NiPt₂Ti₃Si₃ (P3m1, trigonal), -1% [112̄0] uniaxial strain
functional: B3PW91
calculated min. direct gap: 2.224 eV

C₁₀H₁₀Cl₂CdN₆O₂ (P1̄, triclinic), pressurized to 2 GPa
functional: OFR2
calculated min. direct gap: 2.381 eV

Al2PAs (R3m), -2.4% biaxial strain in the (10-10) plane
functional: GW (G₀W₀@r²SCAN)
calculated min. direct gap: 2.953 eV

WTiRb₂N₄ (I4̄, tetragonal), ε_biax = +1% in the (001) plane
functional: HSE06
calculated min. direct gap: 2.775 eV
m_h* (harmonic average over directions): 0.664 m_e
energy relative to the unstrained structure: 1.049 meV per atom
mean in-plane normal stress in the tension-positive convention: 0.903 GPa

Cs3KF4 (R3m)
functional: EV93
calculated min. direct gap: 5.688 eV

Sr₄PBiS (I4mm, tetragonal)
functional: HSE06
calculated min. direct gap: 1.053 eV

AlScGa₂O₆ (C2/m, monoclinic)
functional: evGW@r²SCAN
calculated min. direct gap: 4.488 eV

Al₄CdAs₂P₂S (Pm, monoclinic), ε_biax = +1.5% in the (001) plane
functional: GLLB-SC
calculated min. direct gap: 2.832 eV

MgPb₃S₄ (P4/mmm, tetragonal), ε_biax = +1% in the (001) plane
functional: SCAN0
calculated min. direct gap: 1.738 eV

PdCa₂H₄ (I4/mmm, tetragonal)
functional: HSE06
calculated min. direct gap: 1.342 eV

rhombohedral AlLaO₃ (R3̄c, rhombohedral), [0001]–[112̄0] shear strain: +4.5%
functional: HSE12s
calculated min. direct gap: 5.152 eV
median photon energy hν for optical transitions: 10.94 eV
experiment: unstrained AlLaO3 (R-3c): band gap 5.6 eV (single crystal, optical measurement)

chalcopyrite InAgS₂, uniaxial [110] strain of -1.5%, laterally clamped
functional: HSE06
calculated min. direct gap: 1.566 eV
m_h* (harmonic average over directions): 0.436 m_e
experiment: unstrained InAgS2 (chalcopyrite, I-42d): band gap 1.9 eV (direct, at unspecified low temperature, electroreflectance)

TiBaS₄ (C2/c, monoclinic), ε_biax = +2% in the (100) plane
functional: GLLB-SC
calculated min. direct gap: 2.523 eV

SnAuYS₃ (Cmcm, orthorhombic)
functional: HSE06
calculated min. direct gap: 1.489 eV

GaB₃N₂P₂, atomically thin sheet, uniaxially strained in-plane by -1%, normal to a shortest lattice vector
functional: HSE06
calculated min. direct gap: 3.141 eV
energy relative to the unstrained structure: 1.237 meV per atom
σ_2D (uniaxial, tensile positive): -1.931 N/m

Hg₂MgSTe₂ (P3m1, trigonal)
functional: HSE06
calculated min. direct gap: 0.672 eV

In4Al2Sb3As3 (P-4m2), +2.4% biaxial strain in the (001) plane
functional: HSE06
calculated min. direct gap: 0.290 eV
median photon energy hν for optical transitions: 3.686 eV

TaLaN₂O (Fmmm, orthorhombic), ε_biax = -1.5% in the (001) plane
functional: r2SCAN
calculated min. direct gap: 1.148 eV
experiment: unstrained TaLaN2O (alloy, Imma): band gap 2.0 eV (optical measurement)

GaYI₂Cl₂ (P1̄, triclinic), ε_biax = +1% in the (001) plane
functional: DD-r²SCANH
calculated min. direct gap: 3.480 eV

CdS (P3m1, trigonal), using the HgS cell parameters
functional: HSE06
calculated min. direct gap: 2.082 eV
m_h* (harmonic average over directions): 0.402 m_e
experiment: unstrained CdS (P63mc): band gap 2.42 eV (bulk), hole mass 0.8 m_e (300 K)

Si₂HCl₅ (P2₁/c, monoclinic)
functional: HSE06+D3(BJ)
calculated min. direct gap: 6.064 eV
m_h* (harmonic average over directions): 2.878 m_e

Kr (Fm3̄m, cubic), pressurized to 3 GPa
functional: HSE06+D3
calculated min. direct gap: 8.940 eV
m_h* (harmonic average over directions): 1.261 m_e
experiment: Kr (solid, Fm-3m) at ambient pressure: band gap 11.7 eV (20 K, optical absorption)

GaAl5P5As (P3m1), -1.2% biaxial strain in the (0001) plane
functional: PBEsol
calculated min. direct gap: 1.840 eV

hexagonal close-packed Ar
functional: LDA
calculated min. direct gap: 8.392 eV
experiment: Ar (Fm-3m): band gap 14.16 eV (limit of the j=3/2 exciton series)